Crystal	Space group	Case	Method	Result	measured
Co₂PtPdCuSi	No. 115	m/n superlattice, m = 4, n = 4	BEEF-vdW	net magnetization 0.41 Bohr magnetons per atom	-
Sr2Mg2BiSb	I4mm	1 + 1 superlattice	DFT (PBEsol)	heat of formation -0.70 eV atom⁻¹	-
CoPd3	I4/mmm	-	AM05	DOS near EF (about ±0.4 eV) 1.367 states/eV per atom; spin polarization near the Fermi level -54.34 %; largest single-site spin moment (m_max) 2.086 μ_B	CoPd3 (alloy, Fm-3m): ordered moment 2 μB (for Co, neutron diffuse scattering)
ZnHgAs₂P₂	No. 160	m/n superlattice, m = 2, n = 2	WC	DOS near EF (about ±0.4 eV) 0.281 states/eV per atom	-